Simulation summary

Task: estimate the SevenNet-l3i5 (machine-learned potential) result for SrCu3InSe4 [Ama2].
Answer: isotropic shear modulus μ (Hill approximation) 15.47 GPa, E_Hill 41.87 GPa, Poisson's ratio (Voigt–Reuss–Hill average) 0.353, longitudinal wave velocity of the polycrystalline aggregate 3.506 km s⁻¹, S-wave velocity of the polycrystalline material 1.670 km s⁻¹ and elastic-constant Debye temperature TD 195.0 K

Q: What does PBEsol give for Sc2Fe2CoAl [C2/m] (+2% biaxial strain in the (100) plane, other dimensions held)?
A: The N(E) within ~0.2 eV of EF is 0.824 states/eV per atom, the spin polarisation in the vicinity of the Fermi level is -14.02 %, the maximum spin magnetic moment on a single atom is 1.718 Bohr magnetons, the ΔE vs. the undeformed cell is 9.716 meV atom⁻¹ and the average in-plane stress (tensile positive) is 5.360 GPa.

As measured, CO2 (Pa-3) has a volume of 14.82 Å³/atom (150 K, diffraction).
Task: estimate the LDA result for CO2 [Pa-3].
Answer: V/N 12.1 Å³/atom

Q: What does GLLB-SC give for Pb2HgTe2Cl2 [C2/m]?
A: The CBM effective mass is 0.39 mₑ.

Q: What does r²SCAN give for Cr3Re4 [I4/mmm]?
A: The ΔEf is 0.16 eV per atom.

Task: estimate the r²SCAN result for CsYbSe2 [P63/mmc] (remark: 4f levels left out).
Answer: reciprocal of the direction-averaged inverse hole effective mass 0.556 mₑ

Task: estimate the HSE06 result for CrRh2Sn [Fm-3m].
Answer: magnetic moment 1.05 Bohr magnetons per atom

Q: What does LAK give for CuInC4N4 [P-43m]?
A: The CBM effective mass is 2.12 mₑ.

Q: What does PET-OMat-S+D3(BJ) (machine-learned potential) give for CsRb4CuSb2 [R-3m] (+1.5% shear strain between [0001] and [1-100])?
A: The ΔE vs. the undeformed cell is 0.073 meV atom⁻¹ and the σ_shear is 0.042 GPa.

Q: What does MACE-MPA-0 (machine-learned potential) give for CdAl7 [Fm-3m]?
A: The K0 is 79 GPa.

Task: estimate the r²SCAN result for YLuAu4O8 [I-4].
Answer: calculated electronic band gap 0.00 eV

Q: What does LDA give for InRhCo2C [P4/mmm]?
A: The N(E) within ~0.2 eV of EF is 0.499 states/eV per atom.

Q: What does PBEsol give for platinum tetrafluoride [I41md] (+0.75% uniaxial strain along [110]) (remark: doubtful: the cell may not be fully relaxed)?
A: The distance from fluorine to the closest atom in its first coordination shell is 1.867 Å, the maximum first-shell bond length around fluorine is 2.040 Å and the average Poisson strain is -0.354 %.

Task: estimate the r²SCAN+rVV10 result for AsSb2S4 [R-3m].
Answer: D_calc 4.660 g/cm³, mean NN distance 2.656 Å, a 3.967 Å, unit cell dimension c 35.05 Å and mean first-shell distance at the S site 2.735 Å

Task: estimate the r²SCAN result for RhAg3Cu4 [I4/mmm].
Answer: ΔEf 0.10 eV per atom

Q: What does LMBJ give for YLuTi2O7 [C2] (remark: doubtful)?
A: The CBM effective mass is 4.20 mₑ.